DFT results

At the HSE06 hybrid DFT level, LiMgBeH5 (P-1) shows a calculated least direct gap of 5.61 eV.
At the a learned potential, on a structure that the potential relaxed and DFT didn't level, Li₃BO₃ (P6₃, hexagonal) shows a volume by a learned potential, on a structure that it relaxed and DFT didn't of 8.99 Å³ per atom, a formation energy by a learned potential, on a structure that it relaxed and DFT didn't of -2.484 eV per atom and an energy above rivals by a learned potential, on a structure that it relaxed and DFT didn't of 55 meV per atom. When Li3BO3 (P21/c) is measured, the volume is 8.74 Å³/atom (diffraction).
At the GGA-PBE level, Re₂B₃ (P6₃/mmc, hexagonal) shows a formation energy of -0.38 eV per atom.
According to GGA-PBE, CdBiS₂Cl (Pnma, orthorhombic) has a magnetic moment of 0.00 μB per atom.
According to HSE06 hybrid DFT, AuAgF₄ (C2/m, monoclinic) has a calculated least direct gap of 2.93 eV.
At the GGA-PBE level, SnGaTi₆ (P-3m1, trigonal) shows a shear modulus of 24 GPa and a Young's modulus of 66 GPa.
At the r2SCAN meta-GGA level, CsV3Bi4Se (P6/mmm) shows a states at Fermi level of 0.36 per eV per atom.
At the r2SCAN meta-GGA level, GaNbO4 (P2/c) shows an electronic permittivity by r2SCAN of 5.03.